Simulation summary

cubic zirconium nitride
functional: PBE
E$_f$: -1.8 eV/atom
experiment: formation enthalpy -372 kJ/mol (298 K)

Al$_5$P$_3$Sb$_2$ [R3m]
functional: r²SCAN
remark: doubtful: it includes the strain energy of another functional's geometry
E$_f$: -0.5 eV/atom

HfZrS3Se [P3m1]
functional: r2SCAN+rVV10
E$_f$: -1.8 eV/atom

Ni2OSe [R-3m]
functional: LDA
remark: doubtful: it includes the strain energy of another functional's geometry
E$_f$: -0.4 eV/atom

ZrSi$_2$N$_4$ [Pm]
functional: r2SCAN+D3(BJ)-ATM
remark: doubtful: it includes the strain energy of another functional's geometry
E$_f$: -1.2 eV/atom

Mn$_2$STe [P3m1]
functional: MACE-MPA-0 (machine-learned potential)
E$_f$: -0.3 eV/atom

SiGe$_5$ [P3m1]
functional: MACE-MPA-0 (machine-learned potential)
E$_f$: 0.0 eV/atom

ScNbS$_4$ [I$\bar{4}$]
functional: PBE+D3(BJ)
E$_f$: -1.1 eV/atom

sudburyite (palladium antimonide) [P6$_3$/mmc], initial space group P63/mmc
functional: PBEsol
E$_f$: -0.5 eV/atom

PdSe$_2$ (palladium diselenide) [Pa$\bar{3}$]
functional: PET-OMat-S (machine-learned potential)
E$_f$: -0.3 eV/atom

TaNbAl$_6$ [C2/m]
functional: PBEsol
E$_f$: -0.4 eV/atom

Ba$_2$Hf$_7$S$_{16}$ [R$\bar{3}$]
functional: PBEsol
E$_f$: -1.7 eV/atom